Computed values

The (001) surface of Ta2TiC3 (Immm) (18.8 Å film) was studied in DFT (PBEsol), where its DOS within ~0.2 eV of EF equals 0.318 states/eV per atom.
Within DFT (PBEsol), ordered PbSe0.6Te0.4(1 0 0) (C2/m) (19.1 Å thick film) is found to have a mean nearest-neighbour distance of 2.956 Å, a height difference between the highest and lowest nuclei in the film of 17.48 Å and a shortest interatomic distance of 2.773 Å.
Within DFT (PBE), Bi substituting for Sr in SrHfO3 (Imma) (1 in 6) is found to have a cell parameter a of 5.843 Å, a lattice parameter b of 8.184 Å, a unit-cell edge length c of 5.869 Å and a lattice volume change on a per-atom basis of 0.948 %.
Within HSE06@PBE, SiSeS (Ima2) is found to have a computed bandgap energy of 3.0 eV.
Within revTPSS, AlN(10-10) (10.8 Å thick film) is found to have an ionization energy of 5.6 eV. In experiments on AlN (P63mc), the ionisation energy is 9.5 eV (air-exposed epitaxial film, unchanged after sputter and anneal, synchrotron ARUPS).
Cd2MgS3 (P63mc) was studied in PBE0@PBE, where its computed largest energy gap near the Fermi level equals 3.309 eV and its computed E_LUMO − E_HOMO equals 3.309 eV.
A neutral V_Mo center in ordered W0.25Mo0.75 (R-3m) (simulation box of 32 atoms) was studied in DFT (PBEsol), where its DOS within ~0.4 eV of EF equals 0.581 states/eV per atom.
A neutral V_O center (4-fold site) in NiYO3 (Pnma) (simulation box of 40 atoms) was studied in DFT (PBE), where its highest spin magnetic moment among all atomic sites equals 1.002 μ_B.
Within vdW-DF-C09, an In_Si center in TiMg2SiO6 (R3) (1/4 substitution) is found to have a total spin moment per cell of 0.999 μ_B and a highest spin magnetic moment among all atomic sites of 0.119 μ_B.
Within r2SCAN+rVV10, a sheet of BiSbS3 (C2/m) (thickness of 2 layers) is found to have an electron affinity χ of 5.2 eV.
Within r2SCAN meta-GGA, the (100) surface of KNa2AsO4 (I-42m) (5.7 Å film) is found to have an ionization energy of 6.2 eV.
ordered Cd0.75Zn0.25Te(0 1 0) (Cm) (4.5 Å thick film) was studied in DFT (PBEsol), where its electron affinity χ equals 3.2 eV.
A neutral V_Se center (site 2 of 2) in ordered Cd0.5Zn0.5Se (Pmc21) (simulation box of 32 atoms) was studied in RPBE, where its computed largest energy gap near the Fermi level equals 1.134 eV and its computed E_LUMO − E_HOMO equals 1.134 eV. In experiments on undoped Cd0.5Zn0.5Se (alloy, F-43m), the band gap is 2.1 eV (experimental value quoted from Adachi's 2009 compilation).
Within HSE06 hybrid DFT, ordered AlAs0.5Sb0.5(11-20) (R3m) (8.5 Å thick film) is found to have a computed bandgap energy of 1.5 eV.
ZnMg2STe2(11-20) (P3m1) (8.7 Å thick film) was studied in HSE06@PBE, where its computed bandgap energy equals 2.7 eV.
Within PBEsol+D3, a sheet of As2Te3 (C2/m) (thickness of 3 layers) is found to have a computed direct band gap of 0.549 eV. As measured, bulk As2Te3 (monoclinic, C2/m) has a band gap of 1.0 eV (0 K).
Ta2BP(11-20) (R-3m) (10.0 Å thick film) was studied in r2SCAN meta-GGA, where its E_surf equals 2.6 J/m².
Within DFT (PBEsol), a Ga_Si center in willemite-II Si3N4 (I-43d) (1/12 substitution) is found to have a highest spin magnetic moment among all atomic sites of 0.070 μ_B.
corundum-type Ga2O3(0001) (9.1 Å thick film) was studied in DFT-LDA, where its computed bandgap energy equals 2.6 eV. Measurements on bulk Ga2O3 (α, corundum, R-3c) find a band gap of 5.1 eV.
cotunnite-type BaH2(0 1 0) (6.2 Å thick film) was studied in PBE0, where its computed direct band gap equals 3.960 eV.
The (100) surface of O'3-NaNiO2 (C2/m) (5.0 Å film) was studied in r2SCAN meta-GGA, where its ionization energy equals 6.4 eV.
Within r2SCAN meta-GGA, Hf3Ge2 (P4/mbm) is found to have a DOS within ~0.4 eV of EF of 0.582 states/eV per atom.
Within DFT (PBE), Al2GaInP3N (Pm) is found to have a mean interatomic distance between nitrogen and its 4 nearest neighbouring atoms of 2.144 Å and a mean interatomic distance between phosphorus and its 4 nearest neighbouring atoms of 2.396 Å.
A neutral In vacancy (site 1 of 2) in Mg3In2SiO8 (P1) (28-atom cell) was studied in AM05, where its total spin moment per cell equals 3 μ_B and its highest spin magnetic moment among all atomic sites equals 0.632 μ_B.